Simulation summary

Calculations on orthorhombic Hf₃GeO₈ (#38) with DFT (PBE) (remark: doubtful: it includes the strain energy of another functional's geometry) yield a formation energy from the elements of -3.0 eV atom⁻¹. Calculations on monoclinic ordered Cd₀.₅Zn₀.₅S (#8) (ε_[001] = +1%, uniaxial) with DFT (PBEsol) yield a mean atomic volume of 22 Å³/atom. With r2SCAN meta-GGA, we obtain for rock-salt germanium carbide (#225) a stiffness matrix element C44 of 160.8 GPa, a ν_VRH of 0.222, an isotropic aggregate V_P of 7.199 km/s, a transverse elastic wave velocity in the polycrystal of 4.303 km/s and a θ_D from the mean sound velocity of 652.5 K. Calculations on a sheet of GeSe (+1% biaxial strain in its plane) with PBE+D3 yield a strain energy of 1.451 meV per atom and an average in-plane stress σ_2D (+ tensile, − compressive) of 0.392 N/m. Calculations on HFeSe2 (Cmcm) with DFT (PBEsol) yield a net magnetization of 0.1 μB/atom. With DFT (PBE), we obtain for Bi2FeAlO6 (P4/mmm) a N(E) within ~0.2 eV of E_F of 0.375 states/eV per atom, a spin polarization near the Fermi level of -77.07 % and a max. atomic spin moment m_s of 1.153 μ_B. With DFT (PBE), we obtain for cubic strontium stannate (#221) a softest optical mode frequency at q = 0 (negative if unstable) of 54.70 cm-1. With DFT (PBE), we obtain for alpha-sodium molybdate (under biaxial strain of +1.5% in the (111) plane, other dimensions fixed) (remark: without LO-TO splitting) an ω_max(Γ) of 862 cm-1. Experiment gives unstrained Na2MoO4 (cubic spinel, Fd-3m) a highest zone-centre phonon of 888 cm⁻¹ (powder, 300 K, Raman spectroscopy). With DFT-LDA, we obtain for a sheet of NbTe2 a softest optical mode frequency at q = 0 (negative if unstable) of 106.0 cm-1. With DFT (PBEsol), we obtain for tetragonal BaPbSn₂O₆ (#123) a cell parameter a of 4.096 angstrom, a cell length c of 8.184 angstrom, a calculated density of 8.197 g/cc, a ⟨d_NN⟩ of 2.211 angstrom, a shortest Pb nearest-neighbour distance of 2.880 angstrom and a longest Pb bond length in the first coordination shell of 2.897 angstrom. With DFT (PBEsol), we obtain for hexagonal CoRh (#187) (with the lattice vectors of CoFe) a net magnetization of 0.7 μB/atom. Calculations on Pb2TiNbO6 (P4/mmm) (at 5 GPa) with DFT (PBEsol) yield a N(E) within ~0.2 eV of E_F of 0.228 states/eV per atom.